DFT results

compound & symmetry & case & measured & theory & remark & bulk modulus B_0 [GPa] \\
\hline
SrAg2 & P6/mmm, no. 191 & - & - & DFT (PBEsol) & - & 45 \\
Ag3Cd2SbO6 & C2/m, no. 12 & on the lattice of Ag3Cd2BiO6 & - & DFT (PBEsol) & - & 88 \\
Hf3SnS7Se & P3m1 & - & - & PET-OMat-S+D3(BJ) (machine-learned potential) & - & 41 \\
CsCuF4 & P4/mmm, no. 123 & - & - & SevenNet-0 (machine-learned potential) & - & 45 \\
Cs4TlSb3 & Pmm2, no. 25 & - & - & PET-MAD-S 1.6 (machine-learned potential) & - & 13 \\
Ni3Sn-type Mn3Sn & - & at 2 GPa & Mn3Sn (hexagonal kagome, antiferromagnetic, P63/mmc) at ambient pressure: bulk modulus = 64.5 GPa (single crystal, 300 K, resonant ultrasound spectroscopy) & r2SCAN meta-GGA & - & 69 \\
MoFe5 & P-62m, no. 189 & - & - & MACE-MPA-0 (machine-learned potential) & - & 95 \\
Zr2TaVGe2 & Immm, no. 71 & - & - & HSE06 hybrid DFT & - & 163 \\
RbLaSe2 & R-3m & - & - & r2SCAN meta-GGA & - & 34 \\
MoCoSi & Pnma & - & - & DFT (PBEsol) & - & 263 \\
Ba2Pd6GaAs & R-3m, no. 166 & - & - & r2SCAN meta-GGA & - & 87 \\
In8Ga3 & C2/m, no. 12 & - & - & PET-OMAD-S (machine-learned potential) & doubtful: it relaxed to a cell whose proportions differ from the given one's by over 8% & 44 \\
AlYZn2 & Fm-3m, no. 225 & - & - & DFT-LDA & - & 87 \\
KGaPbS4 & I-4, no. 82 & - & - & SevenNet-l3i5 (machine-learned potential) & - & 17 \\
Mg4SSe2Te & I-42m, no. 121 & - & - & PET-OMat-S (machine-learned potential) & - & 46 \\
Zr4Ta4SiGe3 & Pm & on the lattice of Zr4Mo4SiGe3 & - & DFT (PBEsol) & - & 212 \\
BaHSeI & P63mc, no. 186 & - & - & DFT (PBEsol) & - & 17 \\
Na2AgF3 & P-3m1, no. 164 & - & - & WC & - & 53 \\
Au2NiSn & P4/mmm & - & - & DFT (PBEsol) & - & 149 \\
InGa3As3Sb & P3m1, no. 156 & - & - & BEEF-vdW & - & 49 \\
CsNa5As2 & Immm, no. 71 & - & - & DFT (PBEsol) & - & 15 \\
La3In4Ge2 & C2/m, no. 12 & - & - & HSE06 hybrid DFT & - & 57 \\
RuH3 & Pm-3m & on the lattice of FeH3 & - & r2SCAN meta-GGA & - & 576 \\
K2Na3Br5 & C2/m, no. 12 & - & - & PET-MAD-S 1.6+D3(BJ) (machine-learned potential) & - & 19 \\
PoPBr & P3m1, no. 156 & - & - & PET-MAD-S 1.6+D3(BJ) (machine-learned potential) & - & 23 \\
AgCuBrI & P3m1, no. 156 & - & - & PET-OMat-S (machine-learned potential) & - & 34 \\
V2Ru & P-3m1, no. 164 & - & - & MACE-MPA-0 (machine-learned potential) & - & 246 \\
HfIr5Cd4 & P4/mmm, no. 123 & - & - & PET-OMat-S (machine-learned potential) & - & 166 \\
MgHg2STe2 & Cm, no. 8 & - & - & PET-OMAD-S (machine-learned potential) & - & 42 \\
Zr6N & P-31m, no. 162 & - & - & SevenNet-0 (machine-learned potential) & - & 84 \\
Nb2NiAl3 & R-3m, no. 166 & - & - & HSE06 hybrid DFT & - & 171 \\
Cu8Ga & I4/mmm, no. 139 & - & - & PET-OMat-S (machine-learned potential) & - & 134 \\